Simulation summary

We ran r2SCAN+rVV10 on Mo3W3K2Se6 (Pm) and found that its magnetic moment is 0.00 μB per atom.
When colquiriite-type CrSrLiF6 is calculated with r2SCAN+U, the heat of formation is -3.51 eV/atom.
We ran spin-polarised G0W0@r2SCAN (with PBEsol+U's spin-orbit coupling added) on ZnMnFe4O8 (F-43m) and found that its CBM spin splitting (G0W0+SOC, r²SCAN starting point) is 1.79 eV, its r2SCAN+G0W0 band gap with SOC is 1.68 eV and its energy of the lowest unoccupied d level above the conduction band minimum (G0W0 on r2SCAN, with SOC) is 0.00 eV.
When LaCrS3 (Pnma) is calculated with GGA-PBE, the heat of formation is -1.48 eV/atom.
We ran GGA-PBE on MgY2Si2 (P4/mbm) and found that its density is 3.95 g cm⁻³, its decomposition energy ΔEd (compound minus competing phases) is -51 meV per atom, its cohesive energy is 4.54 eV/atom and its Fermi-level density of states is 0.33 per eV per atom.
When Ba3Fe2O6 (Imm2) is calculated with r2SCAN+U, the calculated direct gap Eg^dir is 0.80 eV.
When LaAgOTe (P4/nmm) is calculated with r2SCAN+rVV10, the calculated direct gap Eg^dir is 2.05 eV.
We ran r²SCAN on La2BaO4 (P63/mmc) and found that its V/N is 17.8 Å3/atom.
We ran GGA-PBE on Ga3NbZr3Tb (C2/m) and found that its modulus of rigidity is 45 GPa and its elastic modulus is 118 GPa.
We ran r2SCAN+U on Fe2Pb4O7 (C2/m) and found that its V/N is 15.7 Å3/atom.
We ran HSEsol on NbS4 (I4/mcm) and found that its V/N is 21.6 Å3/atom.
We ran r2SCAN+D4 on RhSCl (P63mc) and found that its magnetic moment is 0.00 μB per atom.
We ran r2SCAN+U on Na2WTcO6 (P-1) and found that its V/N is 12.3 Å3/atom.
We ran HSE on Mn3Hg7F20 (R-3m) and found that its Eg^HSE06 is 0.52 eV.
We ran r²SCAN on ReMgPr2O6 (P21/c) and found that its V/N is 12.5 Å3/atom.
We ran HSEsol on Cs2PbF6 (P-3m1) and found that its heat of formation is -2.52 eV/atom.
We ran r2SCAN+rVV10 on Rb2PdSe2 (Immm) and found that its density is 5.01 g cm⁻³, its decomposition energy ΔEd (compound minus competing phases) is -53 meV per atom and its cohesive energy is 3.35 eV/atom.
When AgBiS2 (silver bismuth sulfide) (I41/amd) is calculated with HSE, the calculated bandgap is 0.83 eV. In the lab, AgBiS2 (alloy, Fm-3m) shows a band gap of 0.98 eV (295 K, UV-Vis-NIR absorption).
When ZrIn2Br6 (Fm-3m) is calculated with optB86b-vdW, the density is 4.67 g cm⁻³ and the decomposition energy ΔEd (compound minus competing phases) is 20 meV per atom.
When beta-BBO (BBO) is calculated with r²SCAN, the density is 3.83 g cm⁻³ and the cohesive energy is 6.58 eV/atom. In experiments on BaB2O4 (R3c), the density is 3.849 g/cm³ (β).
When Zn3Cs2Te4 (Ibam) is calculated with GGA-PBE, the magnetic moment is 0.00 μB per atom.
We ran r²SCAN on U2Si (Pnma) and found that its largest local moment is 1.48 μ_B, its saturation magnetic polarisation Js is 0.00 T, its unsigned degree of spin polarisation at EF is 0.0 % and its E(lowest non-FM order) − E(FM) is -44 meV per magnetic atom.
We ran r²SCAN on ScLiGe2O6 (Pmn21) and found that its calculated bandgap is 3.98 eV.
We ran r²SCAN on MgLu3H6 (P-3m1) and found that its V/N is 11.8 Å3/atom.
We ran GW (G0W0@r2SCAN) on PbS (lead sulfide) (Cmcm) (start: r²SCAN) and found that its calculated bandgap is 1.77 eV. When PbS (phase not stated) is measured, the band gap is 0.4 eV (195 K).
When TaFeRu2 (Fm-3m) is calculated with r²SCAN, the heat of formation is -0.31 eV/atom.
We ran r²SCAN on Ba2CaReO6 (Fm-3m) and found that its magnetic moment is 0.10 μB per atom.
When Gd3NCl6 (C2/m) is calculated with r2SCAN+rVV10 (remark: the magnetic order is undecided), the largest local moment is 6.84 μ_B, the saturation magnetic polarisation Js is 0.31 T and the E(lowest non-FM order) − E(FM) is -2 meV per magnetic atom.
When SrF2 (P42/mnm) is calculated with r²SCAN, the magnetic moment is 0.00 μB per atom.
We ran r²SCAN on Au2CsSb (Fd-3m) and found that its magnetic moment is 0.00 μB per atom.
We ran r²SCAN on NiFe3Y2Ge2Si2 (C2) and found that its magnetic moment is 0.75 μB per atom.
We ran derived from G0W0 with the Bethe-Salpeter equation (from r2SCAN) on TiNBr (titanium nitride bromide) (Pca21) and found that its calculated absolute difference between the optical band gap and 3.1 eV is 0.09 eV.